Computed values

ZnCuYLa [F-43m, no. 216] (at the lattice parameters of LaYAgZn) was studied in PBEsol, where its DOS within ~0.2 eV of E_F equals 1.008 states/eV per atom, its average Fermi velocity equals 3.118 10⁵ m/s, its isotropically averaged Drude plasma energy equals 3.772 eV and its (ρλ)_avg over directions equals 14.91 10⁻¹⁶ Ω m².
HgLi2SiSe2Te2 [Fmm2, no. 42] was studied in DSH+SOC, where its calculated band-gap energy equals 1.62 eV.
Within HSE06+D3(BJ), ordered Si0.5Ge0.5BiSe3 [P31m, no. 157] is found to have a heat of formation of -0.41 eV/atom.
Al2GaMg2 [P2/m, no. 10] was studied in r2SCAN, where its V/N equals 18.4 Å³/atom.
In2AlMgSr2 [Cm, no. 8] was studied in r²SCAN+SOC, where its DOS within ~0.4 eV of E_F equals 0.393 states/eV per atom.
ordered Zn0.5Cd0.5GeP1.5As0.5 [P1, no. 1] (at the lattice parameters of ZnCdSi2P3As) was studied in HSE06, where its calculated band-gap energy equals 1.71 eV.
Al5Co4Ru [P4/mmm, no. 123] was studied in MACE-MPA-0 (machine-learned potential), where its V/N equals 12.0 Å³/atom.
Within PBEsol, Mg2Hg4STe5 [P3m1] is found to have a Voigt–Reuss–Hill shear modulus of 13.02 GPa, a modulus of elasticity (Hill average) of 35.34 GPa, an elastic tensor component C11 of 62.64 GPa, an elastic tensor component C12 of 32.78 GPa, an elastic tensor component C13 of 28.16 GPa and an elastic tensor component C33 of 68.07 GPa.
rutile SnO2 [P42/mnm, no. 136] (+0.8% [110] uniaxial strain) was studied in r2SCAN, where its softest optical mode frequency at q = 0 (negative if unstable) equals 123.1 cm⁻¹.
SbF3 [Cmcm] was studied in GW (G0W0 from HSE06), where its calculated band-gap energy equals 6.54 eV. Experimentally, SbF3 (Ama2) has an optical gap of 4.3 eV (UV-vis-NIR absorption edge).
RhLaGe3 [Fmm2, no. 42] was studied in HSE06, where its calculated band-gap energy equals 0.00 eV. Measurements on RhLaGe3 (I4mm) find a band gap of 0 eV (a metal, no gap).
InGa2B2P5 [R3m] was studied in PBEsol, where its V/N equals 17.4 Å³/atom.